{"formula": "4H-metallic silver(0001)", "case": "11.9 Å film", "xc": "PBE", "density of states within about 0.2 eV of the Fermi energy [states/eV per atom]": 0.287}
{"formula": "indium bismuth phosphide (In4Bi3P)", "sg": "I4mm", "xc": "PBEsol", "average volume per atom [Å³/atom]": 28}
{"formula": "BC8 carbon(001)", "case": "4.5 Å film, hydrogen-capped", "xc": "PBE0@PBE", "ionization potential (IP) [eV]": 5.0}
{"formula": "rock-salt vanadium(IV) carbide", "sg": "Fm-3m", "case": "S dopant on a C site (S_C), 1 in 16", "xc": "r2SCAN", "remark": "doubtful", "energy of substitution [eV]": 0.4}
{"formula": "lithium manganese arsenide (LiMnAs)", "sg": "P4/nmm", "case": "neutral interstitial C atom (C_i), 24-atom cell, from the pure elements", "xc": "SevenNet-0 (machine-learned potential)", "E_form [eV]": 1.0}
{"formula": "SrAl4", "case": "(100) film, about 9 Å thick", "xc": "PW91", "remark": "doubtful", "density of states within about 0.2 eV of the Fermi energy [states/eV per atom]": 0.410}
{"formula": "cesium platinum carbide (Cs2PtC2)", "sg": "P-3m1", "observed": "a = 5.63, c = 5.229 Å (diffraction)", "xc": "PBE", "a-axis lattice constant [Å]": 5.744, "lattice constant c [Å]": 5.256, "mass per unit volume [g/cm3]": 5.362, "mean nearest-neighbor separation [Å]": 2.253, "mean separation ⟨d⟩ between cesium and its 15 closest neighbors [Å]": 3.847}
{"formula": "Ni-Fe compound NiFe", "sg": "C2/m", "case": "(001) slab, 12.8 Å film", "xc": "vdW-DF-C09", "remark": "doubtful: it includes the strain energy of another functional's geometry", "surface energy γ [J/m^2]": 3.3}